Calculated properties

Ti3Mo5 [C2/m], on the lattice of W3Mo5
functional: LDA
theoretical band gap: 0.00 eV

Ag2In [P63/mmc]
functional: PW91
density of states within about 0.2 eV of the Fermi level: 0.229 states/eV per atom

Mg4Te3Se [P-43m]
functional: PBE0
theoretical smallest direct gap: 3.654 eV

LiNi5O5F [P4/mmm]
functional: PBE+U
volume: 9.3 Å³ per atom

In2AlGaSe6 [P1]
functional: PBEsol
hole mass (harmonic mean over directions): 0.397 m_e

SnTiO4 [I41/amd]
functional: BLYP
volume: 13.1 Å³ per atom

TiNbMoN3 [Imm2]
functional: TPSS
volume: 10.3 Å³ per atom

CoNiSn2 [Pnnm]
functional: PBE
formation energy: -0.13 eV per atom

In2GaP3 [Imm2]
functional: r2SCAN
theoretical band gap: 1.35 eV

Mg2SnGeO6 [R3]
functional: rigid-ion Morse (force field)
elastic constant C44: 107.8 GPa
Poisson's ratio (Hill average): 0.276
longitudinal speed of sound in a polycrystal: 8.018 km/s
transverse speed of sound in a polycrystal: 4.462 km/s
elastic Debye temperature: 677.9 K

L10 PtMn, -1% (110) biaxial strain
functional: PBEsol
remark: not the ground state
lattice constant a: 2.867 Å
lattice constant c: 3.486 Å
density: 14.50 g/cm³
mean distance to the nearest neighbour: 2.657 Å
shortest distance from Mn to its first shell of neighbours: 2.657 Å
longest distance from Mn to its first shell of neighbours: 2.867 Å
measured: unstrained PtMn (P4/mmm): a = 2.83, c = 3.66 Å (diffraction)

NbWReS6, two-dimensional (2D) nanosheet, uniaxially strained in-plane by -1%, normal to a shortest lattice vector
functional: LDA
electron affinity: 4.71 eV